Simulation summary

Ta2NbN3 (P-6), -3.6% biaxial strain in the (0001) plane | PET-OMat-S (machine-learned potential) | strain energy Es: 62.56 meV/atom | ⟨σ∥⟩ (tension positive): -24.66 GPa
ordered Al0.5In0.5N (P3m1) | GGA-PBE | a-axis length: 3.335 Å | unit-cell edge length c: 5.495 Å | calculated density: 5.330 g/cm³ | avg. NN distance rNN: 1.967 Å
Nb2W2S7Se (Pm), uniaxial ε_[100] = -3.6%, ε⊥ = 0 | PBE+D3(BJ) (remark: doubtful) | electronic DOS in a window of about ±0.4 eV centered on the Fermi energy: 0.450 states/eV per atom
Zr6FeTe2 (P-62m), [0001]–[11-20] shear strain: +0.75% | r²SCAN | electronic DOS in a window of about ±0.2 eV centered on the Fermi energy: 0.791 states/eV per atom | strain energy Es: 0.295 meV/atom | shear stress σs: 0.587 GPa
Fe2CoNi (P2/m) | GGA-PBEsol | a-axis length: 2.410 Å | b: 3.930 Å | unit-cell edge length c: 4.657 Å | calculated density: 8.759 g/cm³ | avg. NN distance rNN: 2.400 Å | interaxial angle β in the conventional cell: 99.79 °
PbCdH4 (P4/mmm) | PET-MAD-S 1.6 (machine-learned potential) | V/N: 12.3 Å^3/atom
SrPbF4 (P4/nmm) | SevenNet-0+D3(BJ) (machine-learned potential) | V/N: 16.4 Å^3/atom
PbSi3CGe3 (Pmm2), biaxial ε∥ = +2%, (100) plane | revTPSS | electronic DOS in a window of about ±0.2 eV centered on the Fermi energy: 0.207 states/eV per atom
TaAg3 (Pm-3m) | GGA-PBE | softest optical mode frequency at q = 0 (negative if unstable): 65.06 1/cm
VP2O7 (P21) | PBEsol+U | magnetic moment: 0.10 Bohr magnetons per atom
Ti4Ni4GeSi3 (Pm), at 4 GPa | GGA-PBEsol | electronic DOS in a window of about ±0.4 eV centered on the Fermi energy: 0.517 states/eV per atom
ordered In0.5Ga0.5P (Cm), external pressure of 0.5 GPa | GFN1-xTB (tight binding) | V/N: 23.9 Å^3/atom
Li4GeCO6 (C2), external pressure of 16 GPa | HSE06@PBE | calculated band gap Eg: 6.57 eV
Ca2Cu6P5 (I4/mmm), biaxial ε∥ = +2%, (001) plane | AM05 | electronic DOS in a window of about ±0.4 eV centered on the Fermi energy: 0.207 states/eV per atom
Co3Mn2S2 (R-3m) | GGA-PBEsol | electronic DOS in a window of about ±0.2 eV centered on the Fermi energy: 0.810 states/eV per atom | spin polarization around the Fermi energy: 57.45 % | max. atomic spin moment ms: 3.444 Bohr magnetons
YScAlN3 (Imm2), external pressure of 4 GPa | GGA-PBE | hole effective mass (harmonic mean over directions): 0.385 m₀
PrZn5 (P6/mmm) | GGA-PBEsol | magnetic moment: 0.43 Bohr magnetons per atom
Cu3Al (Pmmn) | r²SCAN | electronic DOS in a window of about ±0.2 eV centered on the Fermi energy: 0.317 states/eV per atom
ScAlO3 (scandium aluminate) (C2/m), biaxial ε∥ = +1.6%, (001) plane | rigid-ion Morse (force field) | V/N: 11.1 Å^3/atom; vs expt.: unstrained ScAlO3 (Pnma): volume 9.30 Å³/atom (283 K, diffraction)
MgCdGa4O8 (F-43m), biaxial ε∥ = +1%, (001) plane | HSE06@PBE | calculated Eg (direct): 3.538 eV
Hf3MoSi4 (Pm) | GGA-PBE | calculated density: 9.341 g/cm³ | avg. NN distance rNN: 2.567 Å | a-axis length: 5.145 Å | b: 3.862 Å | unit-cell edge length c: 6.656 Å | interaxial angle β in the conventional cell: 91.24 °
Ga3AlO6 (Cm), -1.5% uniaxial strain along [001] | GGA-PBE | average electron effective mass: 0.27 m₀
2H-SnS2 (P-3m1), +1.5% shear strain between [11-20] and [0001] | GW (G0W0 from PBE) (remark: doubtful: the k-points may have missed a band edge, or a crossing of bands) | calculated band gap Eg: 1.98 eV; vs expt.: unstrained SnS2 (CdI2 type, P-3m1): band gap 2.22 eV (single crystal, 300 K, indirect, allowed transitions, optical absorption)
A15 V3Al, spin polarization neglected | GGA-PBE | a-axis length: 4.814 Å | calculated density: 5.352 g/cm³ | avg. NN distance rNN: 2.478 Å; vs expt.: V3Al (A15, Pm-3n): a = 4.829 Å
ordered Ga0.25Al0.75N (Cm) | PET-OMAD-S (machine-learned potential) | V/N: 10.7 Å^3/atom
TiN (titanium mononitride), [110]–[001] shear strain: +1.8% | GGA-PBE | electronic DOS in a window of about ±0.2 eV centered on the Fermi energy: 0.426 states/eV per atom | mean Fermi speed: 6.962 10⁵ m/s | strain energy Es: 1.491 meV/atom | shear stress σs: 2.819 GPa
WMo3SeTe7 (Pm), +2.4% biaxial strain in the (001) plane, other dimensions held | r2SCAN+rVV10 | electronic DOS in a window of about ±0.4 eV centered on the Fermi energy: 0.320 states/eV per atom
InGa4AlN6 (P3m1) | r²SCAN | average electron effective mass: 0.19 m₀
NaGa2 (I4/mmm) | MACE-MPA-0 (machine-learned potential) (remark: doubtful: it relaxed to a cell whose proportions differ from the given one's by over 8%) | GH: 9.59 GPa | polycrystalline Young's modulus (Hill): 25.67 GPa | elastic stiffness coefficient c11: 31.10 GPa | elastic stiffness coefficient c12: 20.16 GPa | elastic stiffness coefficient c13: 24.27 GPa | elastic stiffness coefficient c33: 47.40 GPa
GaNbC2 (P3m1) | PET-OMAD-S (machine-learned potential) | elastic stiffness coefficient c44: 35.42 GPa | Poisson's ratio νH in the Hill approximation: 0.363 | polycrystalline longitudinal elastic wave velocity vl: 6.121 km/s | aggregate shear-wave velocity VS: 2.838 km/s | Debye temperature from elastic constants: 401.1 K
WCu (P4/nmm) | SCAN | electronic DOS in a window of about ±0.2 eV centered on the Fermi energy: 0.455 states/eV per atom | mean Fermi speed: 4.400 10⁵ m/s
Ge2ZrTiO6 (R3m), +2.4% [0001] uniaxial strain | optB88-vdW | V/N: 13.7 Å^3/atom